When Ga3Al2BAs6 in P3m1 (+1.6% biaxial strain in the (0001) plane, other dimensions held) is calculated with DFT (LDA) (remark: doubtful: the gap is so narrow that the bands may be crossed or inverted), the calculated minimum direct band gap is 0.058 eV.
When MgBeZn2Te4 in R3m is calculated with hybrid DFT (HSE06), the calculated minimum direct band gap is 2.583 eV.
We ran hybrid DFT (HSE06) on Cs2LiTlCl6 in Fm-3m and found that its calculated minimum direct band gap is 2.848 eV.
When zinc-blende BP in F-43m (-1% uniaxial strain along [110]) is calculated with B1WC, the calculated minimum direct band gap is 4.252 eV. In experiments on BP (F-43m), the smallest direct gap is 4.25 eV (film, photo- and electroreflectance).